DFT results

trigonal ordered In0.5Ga0.5S0.125Se0.875 (P3m1, #156) by PET-OMAD-S+D3(BJ) (machine-learned potential) -> elastic constant C44 14.34 GPa, Poisson's ratio (Hill average) 0.269
B1 tantalum carbide by LDA -> density of states within about 0.2 eV of the Fermi level 0.317 states/eV per atom, mean Fermi velocity 9.490 10⁵ m/s
trigonal ordered W0.25Mo0.75N (P3m1, #156), P3m1 chemical order, 12% hetero-pairs by r²SCAN -> density of states within about 0.4 eV of the Fermi level 0.371 states/eV per atom, energy relative to the P-6m2 order -25.21 meV/atom
trigonal ordered Ga0.5In0.5Sb (P3m1, #156) by SevenNet-0 (machine-learned potential) (remark: without LO-TO splitting) -> top optical phonon 171 cm-1
rhombohedral Li2Cd2NAs (R3m, #160), at a pressure of 5 GPa by PBEsol -> lattice constant a 4.038 Å, lattice constant c 19.41 Å, density 5.955 g/cm³, mean distance to the nearest neighbour 2.293 Å, shortest distance from N to its first shell of neighbours 2.061 Å, longest distance from N to its first shell of neighbours 2.431 Å
Ag3CuPd2Sn2 (Pm) by r²SCAN -> density of states within about 0.2 eV of the Fermi level 0.342 states/eV per atom
rhombohedral ordered GaP0.2As0.4Sb0.4 (R3m, #160), at a pressure of 1.5 GPa by PBE -> change in volume -2.542 %
triclinic TaVNb2O10 (P1, #1), (010) biaxial strain, ε = -3% by PBE -> volume 13 Å³/atom
rhombohedral LaCeH6 (R-3m, #166), ε_biax = +3% in the (11-20) plane, all other strains zero by PBE -> spin polarisation near the Fermi level 99.03 %, largest spin moment on one atom 0.956 μB, energy relative to the unstrained cell 10.45 meV/atom, mean in-plane stress, positive in tension 5.365 GPa
orthorhombic ordered MgS0.25Se0.25Te0.5 (Aem2, #39) by PBEsol -> energy relative to the Pmm2 order -15.26 meV/atom
orthorhombic lithium iron nitride (Ibam, #72), +1.2% uniaxial deformation along [010] by PBEsol -> calculated band gap 0.0 eV
rhombohedral LuGaO3 (R3c, #161) by PBE (remark: doubtful) -> hole mass (harmonic mean over directions) 6.847 m_e
Pt3SSe5 (P3m1), +2% biaxial strain in the (0001) plane by PBE+D3(BJ) -> lattice constant a 3.816 Å, lattice constant c 13.93 Å, density 9.571 g/cm³, mean distance to the nearest neighbour 2.519 Å, shortest distance from Se to its first shell of neighbours 2.525 Å, longest distance from Se to its first shell of neighbours 2.536 Å
W3MoO12 (Pmm2), -0.8% biaxial strain in the (001) plane by PET-MAD-S 1.6 (machine-learned potential) -> lowest optical phonon at the zone centre (negative if imaginary) -109.9 cm⁻¹
In4O4SeS (P-6m2), +1% biaxial strain in the (0001) plane, other dimensions held by r²SCAN -> energy relative to the unstrained cell 2.630 meV/atom, mean in-plane stress, positive in tension 2.868 GPa
Sn (I4/mmm) by r²SCAN -> volume 37 Å³/atom; vs experimental value: Sn (I41/amd): volume 27.05 Å³/atom (diffraction)
hexagonal WMo2C3 (P-6m2, #187), at a pressure of 6 GPa by PBEsol -> lowest optical phonon at the zone centre (negative if imaginary) 173.2 cm⁻¹
tetragonal Li2Be2CSe (P4mm, #99) by PBE+D3(BJ) -> volume 11 Å³/atom
NaPb2LaTi4O12 (P-42m) by vdW-DF-C09 (remark: doubtful: it includes the strain energy of another functional's geometry) -> energy of formation -3.1 eV/atom
trigonal ordered Mg0.5Cd0.5 (P3m1, #156) by PBE+D3 (remark: doubtful: the k-mesh, or the interpolation on it, may be too coarse) -> density of states within about 0.2 eV of the Fermi level 0.397 states/eV per atom
trigonal Zr3WMo2N6 (P3m1, #156) by PET-MAD-S 1.6 (machine-learned potential) -> energy of formation -0.9 eV/atom
orthorhombic KO3Cl (Pnma, #62) by SevenNet-0 (machine-learned potential) -> volume 19 Å³/atom; vs experimental value: volume 17.35 Å³/atom (296 K, diffraction)
monoclinic indium monoselenide (C2/m, #12) by GW (G0W0 from PBE) -> calculated smallest direct gap 1.501 eV; vs experimental value: InSe (rhombohedral, R3m): smallest direct gap 1.35 eV
monoclinic InBAl2P4 (Pm, #6) by LDA -> volume 19 Å³/atom
hexagonal WVS2Te2 (P-6m2, #187) by LDA -> density of states within about 0.2 eV of the Fermi level 0.671 states/eV per atom, spin polarisation near the Fermi level -5.02 %, largest spin moment on one atom 0.413 μB
SrMn4O8 (R-3m) by SevenNet-l3i5 (machine-learned potential) -> volume 14 Å³/atom
KMgP (P4/nmm) by GW (G0W0 from PBE) -> calculated smallest direct gap 2.773 eV
tetragonal AgCuAl2 (P4mm, #99), -3% uniaxial deformation along [100] by PET-OMat-S (machine-learned potential) -> energy relative to the unstrained cell 4.637 meV/atom, uniaxial stress, positive in tension -3.510 GPa
trigonal Ru2Ge3 (P-3m1, #164) by PBE -> density 8.669 g/cm³, mean distance to the nearest neighbour 2.555 Å, lattice constant a 4.074 Å, lattice constant c 5.599 Å, mean distance from the Ru site to its 11 nearest neighbours 2.735 Å; vs experimental value: Ru2Ge3 (orthorhombic, Pbcn): density 9.23 g/cm³
tetragonal Pb3HfZr2O9 (P4/mmm, #123) by SevenNet-l3i5 (machine-learned potential) (remark: without LO-TO splitting) -> top optical phonon 718 cm-1
VZnAs (C2) by MACE-MPA-0 (machine-learned potential) -> energy of formation -0.1 eV/atom
monoclinic Tl6AsSbO6 (Cm, #8) by RPBE -> calculated smallest direct gap 1.398 eV